DFT results

compound  symmetry  system  theory  remark  theoretical band gap [eV]  observed
CaThI6  C2/m  -  HISS+SOC  -  3.58  -
AlPS3Se  P1  -  DFT-r2SCAN  -  2.36  -
MgPbTeSe  P-1  -  LMBJ  -  1.10  -
SrRh2B2  Fddd  -  DFT-HSE06  -  0.00  -
LaHBr2  P63/mmc  -  HSEsol  -  4.88  -
(100) In2GaAsSb2 surface  I-4m2  8.8 Å film  DFT-HSE06  -  1.18  -
(100) Ni4Cu3Zn surface  I4/mmm  9.9 Å film  DFT-HSE06  -  0.00  -
(010) InGaAl2P2Sb2 surface  Cm  6.2 Å film  HSE06@PBE  -  1.08  -
(11-20) RbAuTe surface  P63/mmc  7.0 Å film  HSE12s  -  2.18  -
(110) CdO surface  I4/m  12.8 Å film  DFT-PBEsol  -  0.66  bulk CdO (phase not stated): optical gap 2.1 eV (table mostly from optical gaps)
orthorhombic CuGeO3  -  isolated sheet, 2 layers  rMS-RPBEl  not the ground state  0.79  bulk CuGeO3 (orthorhombic chain germanate, Pmma): band gap 3.5 eV (optical absorption)
(110) CaAgF4 surface  I41/a  8.1 Å film  DFT-PBEsol  doubtful: the cells may differ in a second way, such as a distortion that only some of them made, so their differences needn't come from the stated change  0.40  -
(11-20) Pt2NiAg surface  R-3m  4.1 Å film  HISS  -  0.00  -
ScAgTe2  P-421m  (001) surface, 13.7 Å film  HISS+SOC  -  1.68  -
(100) BaTiNiAs2 surface  I-4m2  10.0 Å film  DFT-HSE06  -  0.00  -
HfZr2Fe9  R-3m  -  DFT-PBEsol  -  0.00  -
(110) ordered HgS0.5Se0.5 surface  I-42d  10.6 Å film  HISS  -  1.42  -
RbSnCl3  Amm2  (010) surface, 11.4 Å film  DFT-HSE06  doubtful: the cells may differ in a second way, such as a distortion that only some of them made, so their differences needn't come from the stated change  3.15  -
Zn3CdSi4As8  C2  -  PBE0  -  2.37  -
Ti3TaSn2  P-3m1  -  r²SCAN+SOC  -  0.00  -
(001) NiAu2 surface  C2/m  6.7 Å film  DFT-PBEsol  -  0.00  -
(11-20) NbRuGe surface  P-6m2  8.5 Å film  HSE12  -  0.00  -
(110) CrB-type YGe surface  -  15.8 Å film  DFT-HSE06  -  0.00  bulk YGe (Cmcm): band gap 0 eV (metallic, no gap)
TiPtSe4  C2/m  -  HSE06+D3  -  0.81  -
Ni2SnTe2  P63/mmc  -  HSE06+D3(BJ)  -  0.00  -
β-cristobalite SiO2  I-42d  -  AM05  -  5.95  SiO2 (phase not stated): band gap 9.0 eV (indirect)
BaY3Ru  Pmma  -  BLYP  -  0.00  -
PtSiS  -  (100) film, about 9 Å thick  DFT-PBEsol  -  0.15  -
Pb4CdTe3S2  Imm2  -  r²SCANh  -  0.88  -
(010) PtSn4-type IrSn4 surface  -  5.7 Å film  vdW-DF-cx  -  0.00  bulk IrSn4 (I41/acd): band gap 0 eV (a metal, no gap)
In2TeSe  Cm  sheet, 2 layers  MGGAC  -  1.93  -
(110) Sc5RuPd4 surface  P4/mmm  4.6 Å film  HSE03  -  0.00  -